{"compound": "Co8Pt3", "space_group": "C2/m", "method": "MEAM (force field)", "mean atomic volume [A^3/atom]": 12.6}
{"compound": "Tl₃BS₃", "space_group": "P2₁/m, no. 11", "system": "Al_{B} center, 1 out of 4", "method": "DFT-HSE06", "remark": "doubtful: it includes the strain energy of another functional's geometry", "substitution energy E_sub [eV]": -0.91}
{"compound": "BaAg₂Sb₂", "space_group": "P4/nmm, no. 129", "method": "DFT-PBEsol", "remark": "without LO-TO splitting", "highest Γ-point phonon frequency [1/cm]": 168}
{"compound": "Al₇As₅Sb₂", "space_group": "I4̄m2, no. 119", "system": "Se_{Sb} center, 1 out of 4", "method": "DFT-HSE06", "computed widest DOS gap near the Fermi level EF [eV]": 1.304, "computed energy of the lowest unoccupied state relative to the highest occupied state [eV]": 0.000}
{"compound": "ordered LiMg₀.₅Cd₁.₅ScTe₄", "space_group": "C2, no. 5", "method": "DFT-HSE06", "remark": "doubtful: it includes the strain energy of another functional's geometry", "alloy formation enthalpy from the I4̄2m parent compounds LiCd₂ScTe₄ and LiMg₂ScTe₄ [meV/atom]": 0.076}
{"compound": "ordered ZrS₁.₇₅Se₀.₂₅", "system": "Cl_{S} center (site 3 of 3) in a sheet, 1 out of 21", "method": "DFT (LDA)", "remark": "doubtful", "work function φ [eV]": 5.42}
{"compound": "CaMgLa4S6", "space_group": "P2/m", "method": "DFT-r2SCAN", "mean atomic volume [A^3/atom]": 23.9}
{"compound": "LaPd4Ga", "space_group": "Cmmm", "system": "Zn substituting for Ga, 1 in 6", "method": "DFT-HSE06", "near-Fermi-level density of states (DOS, window half-width ≈ 0.4 eV) [states/eV per atom]": 0.266}
{"compound": "AuSn3Sb", "space_group": "P21/c", "system": "(001) surface, 5.9 Å film", "method": "DFT-HSE06", "computed Eg [eV]": 0.00}
{"compound": "PH₄I", "space_group": "P4/nmm, no. 129", "system": "Mo_{P} center, 1 out of 8", "method": "r²SCAN+D3(BJ)", "net spin magnetization integrated over the cell [Bohr magnetons]": 1}
{"compound": "ordered Mg₀.₇₅Cd₀.₂₅O", "space_group": "Cmmm, no. 65", "system": "In_{Cd} center, 1 out of 4", "method": "DFT (LDA)", "substitution energy E_sub [eV]": 0.60}
{"compound": "Ca3PtGa3Sn2", "space_group": "P-62m", "method": "DFT-PBEsol", "mean atomic volume [A^3/atom]": 21.9}
{"compound": "monocalcium aluminate", "space_group": "P2₁/m, no. 11", "system": "Ta_{Ca} center, 1 out of 4", "method": "DFT-PBEsol", "net spin magnetization integrated over the cell [Bohr magnetons]": 1, "largest atomic spin magnetic moment [Bohr magnetons]": 0.646}
{"compound": "Ba₃SrTa₂O₉", "space_group": "P3̄m1, no. 164", "method": "DFT-r2SCAN", "mean atomic volume [A^3/atom]": 15.6, "measured": "Ba3SrTa2O9 (P63/mmc): volume 16.34 Å³/atom (diffraction)"}
{"compound": "hexagonal gadolinium oxide", "space_group": "P3̄m1, no. 164", "method": "TASK", "largest atomic spin magnetic moment [Bohr magnetons]": 6.746}
{"compound": "CaGa₄", "space_group": "I4/mmm, no. 139", "system": "(100) facet, 6.5 Å thick film", "method": "DFT (LDA)", "work function φ [eV]": 4.36}
{"compound": "Ba₃MgLa₃Se₈", "space_group": "R3̄m, no. 166", "system": "Va_{Se}× center (5-fold site), 30-atom cell, μi = μi(pure element)", "method": "DFT-PBEsol", "defect formation enthalpy ΔHf [eV]": 4.22}
{"compound": "AsP", "system": "neutral P vacancy in a sheet, 32-atom cell", "method": "DFT-HSE06", "remark": "doubtful: a missing or small moment may come from starting with too little spin, or none", "computed widest DOS gap near the Fermi level EF [eV]": 1.006, "computed energy of the lowest unoccupied state relative to the highest occupied state [eV]": 0.000}
{"compound": "Ba₃Sc₂TaO₉", "space_group": "P3̄m1, no. 164", "system": "Va_{Ba}× center (site 2 of 2), 30-atom cell, μi = μi(pure element)", "method": "MS-PBEl", "remark": "doubtful: it includes the strain energy of another functional's geometry", "defect formation enthalpy ΔHf [eV]": 9.07}
{"compound": "Chevrel-phase Mo₆BiSe₈", "system": "S_{Se} center (4-fold site), 1 out of 16", "method": "GFN1-xTB (tight binding)", "remark": "doubtful: the cells may differ in a second way, such as a distortion that only some of them made, so their differences needn't come from the stated change", "near-Fermi-level density of states (DOS, window half-width ≈ 0.4 eV) [states/eV per atom]": 0.610}
{"compound": "TaOI₂", "space_group": "C2/m, no. 12", "method": "HSE06+D3", "remark": "doubtful", "direction-averaged hole mass mh (harmonic mean) [m0]": 1.261}
{"compound": "A15 Nb₃Ga", "space_group": "Pm3̄n, no. 223", "method": "MS0", "mean atomic volume [A^3/atom]": 17.0, "measured": "volume 17.21 Å³/atom (diffraction)"}
{"compound": "Al₃As₂Sb", "space_group": "P6₃mc, no. 186", "system": "(101̄0) facet, 7.1 Å thick film", "method": "WC", "conduction band minimum below the vacuum level [eV]": 3.89}
{"compound": "Ba3MgO", "space_group": "Pm-3m", "method": "DFT-PBEsol", "Voigt-Reuss-Hill Poisson ratio ν_VRH": 0.316, "polycrystalline longitudinal sound velocity [km s⁻¹]": 3.178, "S-wave velocity of the polycrystalline material [km s⁻¹]": 1.648, "Debye temperature from elastic wave velocities [K]": 170.8}